First-principles data

| compound | space group | system | theory | remark | result | lab value |
|---|---|---|---|---|---|---|
| SnCo2Y2 | P2/m, no. 10 | - | DFT (r2SCAN) | - | DOS near E_F (about ±0.4 eV) 0.580 states/eV per atom; DOS spin polarization near E_F -14.09 %; maximum local spin moment 1.508 μB | - |
| Co2IrTi | P4/mmm, no. 123 | Hf_{Ti} defect, 1 in 8 | DFT (PBEsol) | - | substitution energy E_sub 0.27 eV | - |
| ordered CuIn1.5Ga0.5 | P-4m2, no. 115 | - | DFT (r2SCAN) | - | cell parameter a 4.373 angstrom; c lattice constant 6.154 angstrom | - |
| NbZr4C4 | I4/m, no. 87 | - | DFT (PBEsol) | - | DOS near E_F (about ±0.4 eV) 0.412 states/eV per atom | - |
| CuAgCo | C2/m, no. 12 | - | HISS | - | DOS near E_F (about ±0.4 eV) 0.229 states/eV per atom; DOS spin polarization near E_F -13.83 %; maximum local spin moment 1.926 μB | - |
| BaMnCoP2 | - | (100) film, about 8 Å thick | DFT (PBEsol) | - | WF 3.73 eV | - |
| W2SrS6 | C2/m, no. 12 | - | DFT (r2SCAN) | - | cell parameter a 6.002 angstrom; b 10.64 angstrom; c lattice constant 6.770 angstrom; crystal density 5.009 g/cm³; average nearest-neighbour interatomic distance 2.400 angstrom; mean nearest-neighbour (NN) distance of tungsten for a coordination number of 7 2.468 angstrom | - |
| SnYMg2N | P4/mmm, no. 123 | neutral v_{Y} defect, 30-atom cell | DFT (r2SCAN) | - | average outward movement of the atoms coordinating the defect site 0.162 angstrom; largest displacement magnitude among host-lattice atoms 0.167 angstrom | - |
| AuTeH | P-1, no. 2 | neutral v_{Te} defect, 36-atom cell | rVV10 | - | average outward movement of the atoms coordinating the defect site -0.115 angstrom; largest displacement magnitude among host-lattice atoms 1.352 angstrom | - |
| Fe4TaSc | F-43m, no. 216 | neutral Ta_{Sc} defect, 24-atom cell | r²SCAN+rVV10 | - | DOS near E_F (about ±0.4 eV) 0.626 states/eV per atom; DOS spin polarization near E_F 9.80 %; total magnetization of the cell 29.72 μB; maximum local spin moment 2.424 μB | - |
| ZnY2Sb4 | P-4m2, no. 115 | Bi_{Sb} defect (site 3 of 3), 1 in 16 | DFT (PBEsol) | - | DOS near E_F (about ±0.4 eV) 0.306 states/eV per atom | - |
| K2NaInSb2 | Cmce | - | DFT (r2SCAN) | - | cell parameter a 14.10 angstrom; b 16.48 angstrom; c lattice constant 7.034 angstrom | a = 14.032, b = 16.399, c = 7.009 Å (single crystal, single-crystal X-ray diffraction, on the paper's own axes) |
| MoVNb2(110) surface | F-43m, no. 216 | 6.7 Å film | DFT (PBEsol) | - | DOS near E_F (about ±0.2 eV) 1.193 states/eV per atom | - |
| ordered PtSe1.5Te0.5 | P2/m, no. 10 | two-dimensional (2D) nanosheet, 1 layer | optB88-vdW | - | calculated minimum vertical band gap 0.917 eV | - |
| SnPbSe2 | R3m, no. 160 | - | rVV10 | - | calculated minimum vertical band gap 0.903 eV | - |
| W4NbTa2 | Cm, no. 8 | - | vdW-DF-cx | - | DOS near E_F (about ±0.4 eV) 0.651 states/eV per atom | - |
| HfCs2Cl4Br2 | C2/m, no. 12 | - | hybrid DFT (HSE06) | - | cell parameter a 13.07 angstrom; b 7.540 angstrom; c lattice constant 6.417 angstrom; crystal density 3.918 g/cm³; average nearest-neighbour interatomic distance 2.779 angstrom; interaxial angle β in the conventional cell 88.90 deg | - |
| WMo2Cr | P4/mmm | - | DFT (PBEsol) | - | wavenumber of the lowest-lying optical phonon at the Brillouin zone centre (negative if imaginary) 146.2 cm^-1 | - |
| FeGa3Cu4S8 | C2, no. 5 | - | DFT (PBEsol) | doubtful: it relaxed to a cell whose proportions differ from the given one's by over 8% | volume per atom 18.4 Å3/atom | - |
| AgIrBa2C | P4/mmm, no. 123 | neutral v_{Ba} defect, 30-atom cell | DFT (LDA) | - | DOS near E_F (about ±0.4 eV) 0.392 states/eV per atom | - |
| Co3Fe3Mn | Fmm2, no. 42 | Pt_{Fe} defect (site 1 of 3), 8.33% Pt | DFT (r2SCAN) | - | DOS near E_F (about ±0.4 eV) 0.686 states/eV per atom; DOS spin polarization near E_F -26.73 %; total magnetization of the cell 63.98 μB; maximum local spin moment 2.921 μB | - |
| Ag2Cu3Al | P2/m | - | MACE-MPA-0 (machine-learned potential) | - | volume per atom 14.4 Å3/atom | - |
| W3SeS4Te | Cm, no. 8 | - | LC-ωPBE | - | calculated E_gap 5.42 eV | - |
| Zr2CoGe2 | C2/m | Hf substituting for Zr (15-fold site), 25% Hf | HISS | - | DOS near E_F (about ±0.4 eV) 0.381 states/eV per atom | - |